| compound | symmetry | method | volume per atom [A^3/atom] | experiment |
|---|---|---|---|---|
| TiIn2 | Pbam | DFT (r2SCAN) | 20.8 | - |
| LiYTe2 | P3m1 | DFT-PBE | 31.7 | - |
| ammonium fluoride (NH4F) | P-43m | r2SCAN+rVV10 | 5.7 | NH4F (P63mc): volume 10.17 Å³/atom (diffraction) |
| Cm2RuSi3 | Fmmm | DFT (r2SCAN) | 19.9 | - |
| Tl2Fe2O3(OH)4·H2O | P1 | r2SCAN+U+rVV10 | 11.1 | - |
| LuYCl6 | C2 | DFT-PBE | 35.2 | - |
| GdZnSn2 | P4/nmm | DFT (r2SCAN) | 23.6 | - |
| KBS2O8 | C2 | DFT (r2SCAN) | 13.0 | - |